{"formula": "Mn2NbTe6", "sg": "C2/m, no. 12", "case": "+0.8% biaxial strain in the (010) plane", "xc": "HSE06", "magnetic moment per atom [μB per atom]": 0.68}
{"formula": "BiInNa2I6", "sg": "R3, no. 146", "xc": "r2SCAN", "calculated VBM–CBM gap [eV]": 1.82}
{"formula": "RhBaSeO6", "sg": "P312, no. 149", "xc": "MACE-MPA-0 (machine-learned potential)", "minimum optical phonon frequency ω_min at the Γ point (imaginary modes negative) [cm⁻¹]": 81.60}
{"formula": "rock salt indium phosphide", "xc": "HSE06", "near-Fermi-level density of states (DOS, window half-width ≈ 0.2 eV) [states/eV per atom]": 0.444, "mean Fermi velocity ⟨vF⟩ [10⁵ m/s]": 7.550}
{"formula": "C6Al2Cl10N2S4", "sg": "P-1, no. 2", "case": "at 6 GPa", "xc": "HISS", "calculated VBM–CBM gap [eV]": 1.71}
{"formula": "InB3P3As", "sg": "Cm", "xc": "PBEsol", "formation energy per atom [eV/atom]": 0.10}
{"formula": "YBrClI", "sg": "P-1", "xc": "r2SCAN", "remark": "doubtful", "direction-averaged hole mass mh (harmonic mean) [m_0]": 0.872}
{"formula": "ordered W0.75Mo0.25O3", "sg": "I4mm, no. 107", "xc": "B3LYP", "calculated Eg (direct) [eV]": 1.837}
{"formula": "BiSr3O6", "sg": "R-3, no. 148", "case": "-1% uniaxial strain along [0001]", "xc": "r2SCAN", "atomic volume [Å^3/atom]": 16.4}
{"formula": "NiTa2O6", "sg": "P-421m", "lab value": "NiTa2O6 (P42/mnm): ordered moment 1.6 μB (for Ni, 1.5 K, neutron powder diffraction)", "xc": "rMGGAC", "maximum spin magnetic moment on a single atom [μ_B]": 1.734}
{"formula": "Al7AsSb6", "sg": "I-4m2, no. 119", "xc": "PBEsol", "single-crystal elastic constant C33 [GPa]": 82.38, "single-crystal elastic constant C44 [GPa]": 38.09, "VRH Poisson's ratio": 0.272, "theoretical Vickers hardness (Hv, empirical model) [GPa]": 4.532, "longitudinal sound velocity vl (polycrystalline) [km s⁻¹]": 4.788, "polycrystalline transverse sound velocity [km s⁻¹]": 2.679}
{"formula": "aluminum monosulfide (AlS)", "sg": "Pnnm, no. 58", "xc": "PBEsol", "incompressibility [GPa]": 30}